Ag2GeSeTe2 (Cmc21) | HSE06 | computed bandgap 0.6 eV
Ag2MgSrZn2 (P-3m1) | PBEsol | electronic DOS in a window of about ±0.2 eV centered on the Fermi energy 0.423 states/eV per atom
Ag2AlO4Sc (P-3m1), 1 + 1 superlattice | PET-OMat-S+D3(BJ) (machine-learned potential) | lattice thermal conductivity (κ_xx + κ_yy + κ_zz)/3 at room temperature 18.34 W m⁻¹ K⁻¹ | κ_ph(300 K) perpendicular to the c axis 18.48 W m⁻¹ K⁻¹ | c-axis κ_lat at room temperature 18.07 W m⁻¹ K⁻¹ | mean κ_lat of the monoisotopic crystal at room temperature 18.47 W m⁻¹ K⁻¹
MgZnIn2F6 (Fm-3m) | r2SCAN | formation enthalpy -2.6 eV per atom
ordered Zr0.5Ti0.5N (R-3m) | PBEsol | average volume per atom 11 Å^3/atom
Co4NiPt (P6/mmm), at 12 GPa | BLYP | electronic DOS in a window of about ±0.2 eV centered on the Fermi energy 1.109 states/eV per atom | spin polarization around the Fermi energy -78.03 % | maximum local spin moment 1.697 Bohr magnetons
KAgPo (P4/nmm) | r2SCAN | lattice parameter along the a axis 4.951 Å | c-axis lattice parameter 8.030 Å | density ρ 6.006 g/cm^3 | average nearest-neighbor distance 3.205 Å
GeS2 (P41212) | PBEsol0 | computed smallest direct gap 4.054 eV
ordered AuBr0.5I0.5 (P-421m), +1% uniaxial strain along [110] | HSE06+D3(BJ) (remark: doubtful: it relaxed to a cell whose proportions differ from the given one's by over 8%) | computed smallest direct gap 2.727 eV | strain-induced change in total energy 0.145 meV atom⁻¹ | applied uniaxial stress (σ > 0 for tension) 0.157 GPa
GePdTi (P-62m), -0.5% uniaxial strain along [11-20] | HSE06 | electronic DOS in a window of about ±0.2 eV centered on the Fermi energy 0.226 states/eV per atom | strain-induced change in total energy 0.215 meV atom⁻¹ | applied uniaxial stress (σ > 0 for tension) -0.878 GPa
Al4GaN3P2 (C2) | rSCAN | computed bandgap 1.8 eV
GaIn2S6Sc (Pm) | r2SCAN | K_0 36 GPa
Ta3NbAs4O4 (P1) | HSE06 | formation enthalpy -1.3 eV per atom
BrC3N (P21/m) | HSE06+D3 | average volume per atom 20 Å^3/atom
ZrAu2Zn (Fm-3m) | HSEsol | computed bandgap 0.0 eV
LuScSe2 (R-3m) | MS-B86bl | electronic DOS in a window of about ±0.2 eV centered on the Fermi energy 0.558 states/eV per atom | Fermi velocity averaged over the Fermi surface 6.289 10⁵ m/s
Se2Ti3 (I4/mmm) | r²SCAN+D3(BJ) | computed bandgap 0.0 eV
Ga2O6Zn3 (R3m) | LDA | computed smallest direct gap 1.010 eV
ordered Mg0.25Zn0.25Cd0.5Te (Cm), -1.5% biaxial strain in the (010) plane | PBEsol | average volume per atom 32 Å^3/atom
Fe5SiAs (P4/mmm) | PBEsol+SOC | net magnetization 1.3 μ_B/atom
thallium chloride (Cmcm) | r²SCAN+rVV10 | density ρ 6.781 g/cm^3 | average nearest-neighbor distance 2.966 Å | average distance d_avg from Cl to the 7 nearest atoms 3.275 Å [experiment: TlCl (Pm-3m): density 7 g/cm³ (288 to 298 K)]
Rb3SbSe4 (I-43m) | BEEF-vdW (remark: without LO-TO splitting) | highest optical phonon frequency at Γ 224 cm^-1
ordered K0.5Rb0.5AlO2 (I-4) | MACE-MPA-0 (machine-learned potential) | shear sound speed (polycrystalline) 3.116 km/s | Debye temperature derived from elastic moduli 414.8 K
orthorhombic antimony selenide (Pnma) | r²SCAN+D3(BJ) | average volume per atom 28 Å^3/atom [experiment: volume 27.09 Å³/atom (diffraction)]